First-principles data

crystal, space group, case, theory, remark, volume [Å³/atom], expt.
USb2, P4/nmm, -, DFT-PBEsol, -, 26, volume 26.59 Å³/atom (diffraction)
rhombohedral TlGaF₆, "R3̄, rhombohedral", (0001) in-plane biaxial strain of +3%, DFT-r2SCAN, -, 14, -
tetragonal ordered Sn₀.₂Ge₀.₈Se₀.₂Te₀.₈, "I4/mmm, tetragonal", -, DFT-r2SCAN, -, 27, -
rock-salt YSb, Fm-3m, -, PET-OMat-S (machine-learned potential), -, 30, volume 29.28 Å³/atom (diffraction)
monoclinic TiMo₃SSe₇, "Cm, monoclinic", pressurized to 4 GPa, r2SCAN+D3(BJ), -, 19, -
Ge2H12B2N2, P21/c, -, DFT (LDA), -, 9, -
cubic TaMoNiAl, "F4̄3m, cubic", uniaxially strained by +1.5% along [001], DFT-r2SCAN, -, 15, -
tetragonal Sr₂SnO₄ (strontium orthostannate), "I4/mmm, tetragonal", pressurized to 15 GPa, SOGGA, -, 13, -
Cu2Pd5, C2/m, -, EAM (force field), -, 14, -
tetragonal Ta₂W₃TiC₆, "P4mm, tetragonal", -, PET-OMat-S (machine-learned potential), -, 11, -
orthorhombic TaNi₂B₄, "Immm, orthorhombic", pressurized to 1.5 GPa, DFT-PBEsol, -, 8, -
rhombohedral WS₂ (tungsten disulphide), "R3̄m, rhombohedral", -, optPBE-vdW, -, 19, WS2 (R3m): volume 17.74 Å³/atom (diffraction)
orthorhombic Sr₃GeO, "Pnma, orthorhombic", pressurized to 4 GPa, PET-OMat-S+D3(BJ) (machine-learned potential), -, 24, Sr3GeO (Pnma) at ambient pressure: volume 25.73 Å³/atom (diffraction)
Ag2ZnSiS4, Pc, -1.5% uniaxial strain along [010], DFT-r2SCAN, -, 21, -
stannite Cu₂HgSiTe₄, "I4̄2m, tetragonal", uniaxially strained by +2% along [100], PET-MAD-S 1.6 (machine-learned potential), -, 28, -
tetragonal K₂LiAg₃V₂O₈, "P4̄, tetragonal", (001) in-plane biaxial strain of -1%, DFT-PBEsol, -, 14, -
CIN, Pmmn, -, rVV10, doubtful: it relaxed to a cell whose proportions differ from the given one's by over 8%, 25, -
rhombohedral BaOsF₆, "R3̄m, rhombohedral", pressurized to 2.5 GPa, r2SCAN+D3(BJ)-ATM, -, 14, -
rhombohedral Na₂AgTlF₆, "R3, rhombohedral", (112̄0) in-plane biaxial strain of -1%, DFT-PBEsol, -, 15, -
Ti5TaSiC3, P3m1, -, PET-OMat-S (machine-learned potential), -, 14, -
hexagonal ordered Hf₀.₅Zr₀.₅CuGa, "P6̄m2, hexagonal", "ordering with P6̄m2 symmetry, 50% of pairs unlike", DFT-PBEsol, -, 16, -
MgHg2S3, Cm, Cm order, PET-OMAD-S (machine-learned potential), -, 24, -
half-Heusler NbIrGe, -, -, DFT-HSE06, -, 18, NbIrGe (Pnma): volume 15.52 Å³/atom (diffraction)
rhombohedral Sc₂GeO₄, "R3̄m, rhombohedral", pressurized to 6 GPa, DFT-PBEsol, -, 12, -